First-principles data

crystal	space group	system	theory	calculated band gap [eV]	experiment
LaScO3	P-6m2	(11-20) surface, 17.8 Å film	TPSS	0.9	bulk LaScO3 (Pnma): band gap 6.0 eV (onset of optical conductivity)
TlCdBr3	Pnma	-	HISS	3.8	-